Q: What does r²SCAN give for La$_{3}$Ga$_{2}$CrO$_{9}$ (#19)?
A: The total magnetic moment per atom is 0.00 μB per atom.

When CuSeO3 (P-1) is measured, the volume is 13.20 Å³/atom (diffraction).
Q: What does r²SCAN+U give for perovskite CuSeO$_{3}$?
A: The volume per atom is 11.7 Å3/atom.

Task: estimate the r²SCAN+rVV10 result for an Al$_{7}$Te$_{10}$(21-31) slab (#155) (remark: perhaps lowered by a distortion).
Answer: surface energy 0.51 J/m²

Task: estimate the r²SCAN+rVV10 result for a neutral Se monovacancy (VSe) in ordered CaTe$_{0.5}$Se$_{0.5}$ (#227).
Answer: total magnetic moment change ΔM upon vacancy formation 0.00 Bohr magnetons

Task: estimate the r²SCAN result for Ta$_{8}$Nb$_{4}$N$_{12}$H (#38) (no spin).
Answer: volume per atom 10.3 Å3/atom

Task: estimate the r²SCAN+rVV10 result for Ti$_{2}$SnSeS$_{4}$ (#14).
Answer: ρ$_{calc}$ 4.04 g/cm³, energy above the lowest-energy combination of other phases 12 meV per atom, atomisation energy per atom 4.78 eV per atom and total DOS at the Fermi energy 0.13 per eV per atom

Task: estimate the r²SCAN result for a La$_{4}$Si$_{4}$O$_{13}$(10-2) slab (#7).
Answer: surface energy 0.91 J/m²

Q: What does r²SCAN+rVV10 give for Hg$_{5}$Cd$_{5}$Te$_{2}$S$_{8}$ (#82)?
A: The ρ$_{calc}$ is 6.43 g/cm³, the energy above the lowest-energy combination of other phases is 35 meV per atom and the atomisation energy per atom is 2.46 eV per atom.

Q: What does r²SCAN give for Ba$_{2}$Pt$_{2}$AgZn (#115)?
A: The formation energy per atom is -0.55 eV per atom.

Q: What does r²SCAN give for Ac$_{2}$Pd$_{6}$Si (#225)?
A: The formation energy per atom is -0.86 eV per atom.

Task: estimate the a Pourbaix diagram (r²SCAN, with tabulated energies of ions and oxides) result for Ti5Ge4 (P63/mcm) (pH: 7).
Answer: aqueous decomposition free energy ΔG$_{pbx}$ at 1.23 V and pH 7 6.83 eV per atom, proportion of atoms other than O and H forming aqueous or gaseous species at 1.23 V and pH 7 44 % and volume ratio of oxygen-containing solid products to the parent phase at pH 7 and 1.23 V 1.1

Task: estimate the HSE06 result for Ca$_{4}$Ga$_{4}$Al$_{2}$O$_{12}$(O$_{2}$) (#5).
Answer: total magnetic moment per atom 0.00 μB per atom

Q: What does r²SCAN give for Hf$_{2}$Co$_{3}$Be (#166)?
A: The formation energy per atom is -0.26 eV per atom.

Task: estimate the r²SCAN+D3 result for OsI3 (P63/mcm).
Answer: volume per atom 33.0 Å3/atom

Q: What does r²SCAN+U+rVV10 give for a CuTcO$_{4}$(11-20) slab (#186)?
A: The surface energy is 0.36 J/m².

Q: What does r²SCAN give for half-Heusler TaIrSn?
A: The volume per atom is 19.8 Å3/atom.